Crystal & Symmetry & System & Method & Remark & Result & measured \\
\hline
orthorhombic ordered Sn$_{0.5}$Si$_{0.5}$ & Pmma & Pmm2 order with 50% unlike pairs & PBE & - & DOS within ~0.4 eV of E$_F$ 0.122 states/eV per atom; energy relative to the ordered Pmma structure 0.009 meV per atom & - \\
orthorhombic ordered Hf$_{0.25}$Zr$_{0.5}$Ti$_{0.25}$N & Pmm2 & +3% biaxial strain in the (001) plane & MACE-MPA-0 (machine-learned potential) & - & volume 11.9 Å3/atom & - \\
monoclinic indium monoselenide & - & +1.2% biaxial strain in the (001) plane & PBE+D3(BJ) & - & volume 25.9 Å3/atom & - \\
L10 GaMn & - & +0.5% biaxial strain in the (001) plane & PBEsol & - & ε$_{zz}$ (z normal to the (001) plane) -0.583 % & - \\
cubic WSeO$_6$ & Fm-3m & - & LDA & - & formation energy -1.19 eV/atom & - \\
orthorhombic MgCaB$_8$ & Pmn2$_1$ & -1% biaxial strain in the (001) plane & LDA & doubtful: the gap is so narrow that the bands may be crossed or inverted & computed E$_g$ 0.07 eV & - \\
monoclinic NiFe$_7$ & C2/m & - & EAM (force field) & - & minimum optical phonon frequency ω$_{min}$ at the Γ point (imaginary modes negative) 101.4 1/cm & - \\
monoclinic Ti$_3$NbO$_8$ & P2/m & +1% biaxial strain in the (010) plane & PBE & doubtful & DOS within ~0.4 eV of E$_F$ 0.308 states/eV per atom & - \\
tetragonal NaSb & P4/mmm & - & PBEsol & without LO-TO splitting & highest optical phonon frequency at Γ 182 1/cm & - \\
tetragonal Al$_3$AsSb$_2$ & I-4m2 & - & LDA & - & average electron effective mass 0.11 m₀ & - \\
monoclinic GeSiSb$_2$O & Cc & - & PBEsol & - & unit-cell edge length a 11.30 angstrom; b lattice parameter 6.519 angstrom; c-axis length 6.440 angstrom; mass density 5.042 g/cm³; average nearest-neighbor distance ⟨d$_{NN}$⟩ 2.082 angstrom; lattice parameter β (conventional cell) 90.78 ° & - \\
tetragonal ordered W$_{0.75}$Mo$_{0.25}$O$_3$ & I4mm & -0.8% uniaxial strain along [110] & r2SCAN & - & computed direct gap E$_g$,dir 0.689 eV & - \\
rhombohedral ordered Sn$_{2.5}$Ge$_{0.5}$C$_2$ & R3m & at 15 GPa & PBEsol & - & DOS within ~0.2 eV of E$_F$ 0.167 states/eV per atom & - \\
ilmenite nickel(II) titanate & R-3 & +2.4% uniaxial strain along [1-100] & rigid-ion Morse (force field) & - & volume 10.5 Å3/atom & unstrained NiTiO3 (R-3): volume 10.08 Å³/atom (diffraction) \\
orthorhombic PbZn$_2$Cd$_2$GeO$_8$ & Pmm2 & - & PBE & - & unit-cell edge length a 3.283 angstrom; b lattice parameter 6.265 angstrom; c-axis length 8.932 angstrom; mass density 6.901 g/cm³; average nearest-neighbor distance ⟨d$_{NN}$⟩ 2.030 angstrom; minimum distance from Pb to its nearest neighbors 2.084 angstrom & - \\
tetragonal gallium antimonide & P4/mmm & - & RPBE & - & volume 24.9 Å3/atom & - \\